Calculated properties

formula	space group	system	functional	remark	result	observed
tetragonal Ti$_{2}$NbSn intermetallic	P4/mmm	substitutional molybdenum impurity at the titanium site, substituted fraction x = 1/16	r2SCAN meta-GGA	-	lattice constant a 4.432 Å; lattice constant c 3.627 Å; mean distance from the doped site to its 12 nearest neighbours 2.942 Å; change in volume per atom -0.263 %	-
cubic K$_{2}$LaO$_{6}$I	Fm$\bar{3}$m	substitutional nitrogen impurity at the oxygen site, 4.17% N doping	r2SCAN meta-GGA	-	lattice constant a 8.514 Å; mean distance from the doped site to its nearest neighbour 1.930 Å; change in volume per atom 0.686 %	-
rhombohedral barium yttrium oxide Ba$_{3}$Y$_{4}$O$_{9}$	R3	substitutional platinum impurity at the yttrium site (site 2 of 4), substituted fraction x = 1/8	r2SCAN meta-GGA	-	lattice constant a 6.135 Å; lattice constant c 25.24 Å; change in volume per atom -0.436 %	-
NbFe4Rh	F-43m	Mo substituting for Nb, 1 in 4	DFT (PBEsol)	doubtful	lattice constant a 6.600 Å; mean distance from the doped site to its 16 nearest neighbours 2.749 Å; change in volume per atom -1.051 %	-
chalcopyrite CuAlTe$_{2}$	-	substitutional manganese impurity at the aluminum site, substituted fraction x = 1/10	r2SCAN meta-GGA	-	lattice constant a 6.048 Å; lattice constant c 12.00 Å; mean distance from the doped site to its 4 nearest neighbours 2.692 Å; change in volume per atom 0.177 %	-
trigonal GeSi$_{7}$C$_{7}$Sn	P3m1	substitutional aluminum impurity at the silicon site (site 4 of 7), substituted fraction x = 1/21	r2SCAN meta-GGA	-	lattice constant a 3.212 Å; lattice constant c 21.67 Å; mean distance from the doped site to its 3 nearest neighbours 2.022 Å; change in volume per atom 0.685 %	-
TiPtAu	I4mm	-	r2SCAN meta-GGA	-	lattice constant a 3.358 Å; lattice constant c 8.585 Å; density 15.09 g/cm³; mean distance to the nearest neighbour 2.701 Å; shortest distance between two atoms 2.682 Å	-
IrGa4Al	I4/mcm	Si substituting for Ga, 1 in 16	r2SCAN meta-GGA	-	lattice constant a 6.402 Å; lattice constant c 9.639 Å; mean distance from the doped site to its 9 nearest neighbours 2.724 Å; change in volume per atom -0.836 %	-
Co21B6Sn2	Fm-3m	Pt substituting for Co (12-fold site), 1 in 21	DFT (PBEsol)	-	lattice constant a 10.48 Å; mean distance from the doped site to its 12 nearest neighbours 2.526 Å; change in volume per atom 1.377 %	-
monoclinic HPbSeBr	C2/m	-	r²SCAN+rVV10	-	lattice constant a 11.54 Å; lattice constant b 4.338 Å; lattice constant c 9.093 Å	-
orthorhombic LaGaOS$_{2}$	Pbcm	substitutional chlorine impurity at the oxygen site, substituted fraction x = 1/8	r2SCAN meta-GGA	-	lattice constant a 5.820 Å; lattice constant b 11.51 Å; lattice constant c 5.675 Å; mean distance from the doped site to its 2 nearest neighbours 2.569 Å; change in volume per atom 2.340 %	-
tetragonal Mg$_{4}$RhCu$_{3}$ intermetallic	P4/mmm	substitutional iron impurity at the rhodium site, substituted fraction x = 1/4	r2SCAN meta-GGA	-	lattice constant a 4.376 Å; lattice constant c 6.317 Å; mean distance from the doped site to its 8 nearest neighbours 2.726 Å; change in volume per atom 0.574 %	-
tetragonal Sc$_{5}$Ag$_{4}$Zn intermetallic	P4/mmm	-	r2SCAN meta-GGA	-	lattice constant a 3.404 Å; lattice constant c 16.96 Å; density 6.100 g/cm³; mean distance to the nearest neighbour 2.935 Å; shortest distance between two atoms 2.898 Å	-
tetragonal Al	I4/mmm	iridium at a substitutional site, 6.25% Ir doping	DFT (PBEsol)	-	lattice constant a 2.805 Å; lattice constant c 3.967 Å; mean distance from the doped site to its 12 nearest neighbours 2.775 Å; change in volume per atom -3.485 %	-
orthorhombic TiSi$_{6}$C$_{7}$	Imm2	-	HSE06 hybrid DFT	-	lattice constant a 3.100 Å; lattice constant b 21.91 Å; lattice constant c 4.393 Å	-
orthorhombic Mn$_{2}$CoPdNi$_{4}$ intermetallic	Pmmm	-	DFT (PBEsol)	-	lattice constant a 3.570 Å; lattice constant b 3.586 Å; lattice constant c 7.075 Å	-
tetragonal scandium platinum silicide ScPt$_{2}$Si$_{2}$	P4/nmm	-	r2SCAN meta-GGA	-	lattice constant a 3.931 Å; lattice constant c 10.46 Å	-
tetragonal yttrium iridium cobalt silicide Y$_{2}$Ir$_{4}$CoSi$_{3}$	P$\bar{4}$m2	substitutional silver impurity at the iridium site (site 1 of 3), substituted fraction x = 1/16	r2SCAN meta-GGA	-	lattice constant a 4.085 Å; lattice constant c 9.971 Å; mean distance from the doped site to its 4 nearest neighbours 2.543 Å; change in volume per atom 0.664 %	-
monoclinic Sn$_{2}$Ge$_{7}$C$_{3}$	Cm	-	r2SCAN meta-GGA	-	lattice constant a 16.33 Å; lattice constant b 3.732 Å; lattice constant c 7.459 Å	-
rhombohedral Pt$_{2}$Ag$_{3}$ intermetallic	R$\bar{3}$m	substitutional cadmium impurity at the silver site (next to 6 Ag and 6 Pt), substituted fraction x = 1/21	r2SCAN meta-GGA	-	lattice constant a 2.814 Å; lattice constant c 35.50 Å; mean distance from the doped site to its 12 nearest neighbours 2.842 Å; change in volume per atom 0.288 %	-
CdP2	Pna21	Pb substituting for P (site 2 of 2), 1 in 16	r2SCAN meta-GGA	-	lattice constant a 10.06 Å; lattice constant b 5.480 Å; lattice constant c 5.287 Å; mean distance from the doped site to its 2 nearest neighbours 2.594 Å; change in volume per atom 3.796 %	-
trigonal copper rhodium fluoride CuRhF$_{6}$	P$\bar{3}$1c	-	r2SCAN meta-GGA	-	lattice constant a 4.794 Å; lattice constant c 9.016 Å	-
monoclinic ordered Ga$_{0.5}$Al$_{0.5}$P	C2	-	r2SCAN meta-GGA	-	lattice constant a 7.728 Å; lattice constant b 21.87 Å; lattice constant c 5.461 Å	-
Si2C	I-4m2	-	r2SCAN meta-GGA	-	lattice constant a 3.301 Å; lattice constant c 14.36 Å	-
monoclinic ordered LaTa$_{0.5}$Nb$_{0.5}$O$_{4}$	P2	substitutional phosphorus impurity at the oxygen site (site 1 of 4), 6.25% P doping	r2SCAN meta-GGA	-	lattice constant a 5.393 Å; lattice constant b 5.847 Å; lattice constant c 5.509 Å; mean distance from the doped site to its nearest neighbour 2.438 Å; change in volume per atom 4.278 %	-
Ti4Al7Ge	C2	far pair	r2SCAN meta-GGA	-	lattice constant a 5.566 Å; lattice constant b 24.23 Å; lattice constant c 5.568 Å; shortest distance between the two Ge atoms 4.806 Å	-
NbS$_{3}$-I	-	substitutional chromium impurity at the niobium site (site 1 of 2), substituted fraction x = 1/8	r²SCAN+rVV10	-	lattice constant a 5.035 Å; lattice constant b 6.773 Å; lattice constant c 9.127 Å; mean distance from the doped site to its 8 nearest neighbours 2.589 Å; change in volume per atom 0.413 %	-
Hf2Se3	R-3	S substituting for Se, 8.33% S	r2SCAN meta-GGA	-	lattice constant a 6.447 Å; lattice constant c 18.80 Å; mean distance from the doped site to its 4 nearest neighbours 2.574 Å; change in volume per atom -0.992 %	-
trigonal Ta$_{2}$CSeTe	P3m1	substitutional silicon impurity at the carbon site, substituted fraction x = 1/7	r²SCAN+D3(BJ)	-	lattice constant a 3.411 Å; lattice constant c 9.332 Å; mean distance from the doped site to its 6 nearest neighbours 2.475 Å; change in volume per atom 2.836 %	-
tetragonal scandium titanium rhodium boride Sc$_{2}$TiRh$_{5}$B$_{2}$	P4/mbm	substitutional lanthanum impurity at the scandium site, substituted fraction x = 1/8	r2SCAN meta-GGA	-	lattice constant a 9.337 Å; lattice constant c 3.132 Å; mean distance from the doped site to its 17 nearest neighbours 3.026 Å; change in volume per atom 1.978 %	-
CuCrS2	R3m	-	DFT (PBEsol)	-	lattice constant a 3.462 Å; lattice constant c 18.12 Å; density 4.756 g/cm³; mean distance to the nearest neighbour 2.259 Å; shortest distance between two atoms 2.179 Å	a = 3.48, c = 18.68 Å (layered rhombohedral R3m, powder XRD)
orthorhombic ruthenium platinum nickel silicide Ru$_{2}$PtNiSi$_{4}$	Amm2	-	r2SCAN meta-GGA	-	lattice constant a 3.419 Å; lattice constant b 6.018 Å; lattice constant c 10.14 Å; density 9.044 g/cm³; mean distance to the nearest neighbour 2.389 Å; mean distance from Ru to its 6 nearest neighbours 2.473 Å	-